Simulation summary

Crystal	Space group	Method	Result	expt.
PdP2Br4	Immm	rev-vdW-DF2	formation energy -0.25 eV atom⁻¹	-
Bi2PtSe2	R-3m	r2SCAN+D3	magnetization M 0.00 μB per atom	-
Ba2Pt2S	R-3m	HSE06	mean atomic volume 28.5 Å^3/atom	-
CaCuSb	P-62m	r²SCAN	formation energy -0.69 eV atom⁻¹	-
Zr2Fe3Ni	R-3m	r²SCAN	mean atomic volume 14.5 Å^3/atom	-
KMoO3	Pm-3m	GGA-PBEsol	calculated band gap 0.00 eV	-
BaMg4Ge2	P42/mnm	r²SCAN	crystal density 3.72 g/cc; signed distance to the hull of all other phases (positive above) 51 meV/atom; cohesive energy 2.76 eV atom⁻¹; total DOS at the Fermi energy 0.36 per eV per atom	-
SrTe3	Im-3m	r²SCAN	formation energy -0.89 eV atom⁻¹	-
bismuth selenide bromide	Pnma	HSE06	calculated smallest direct gap 2.09 eV	BiSeBr (Pnma): smallest direct gap 1.54 eV (film, room-temperature photoluminescence peak)
Na5Co2Al3O10	C2/m	r²SCAN	ε∞ 3.66	-
SrInCl3	Cmc21	r2SCAN+rVV10	magnetization M 0.00 μB per atom	-
NaGeBO4	R3c	r2SCAN+rVV10	crystal density 2.93 g/cc; signed distance to the hull of all other phases (positive above) 111 meV/atom; cohesive energy 5.39 eV atom⁻¹	-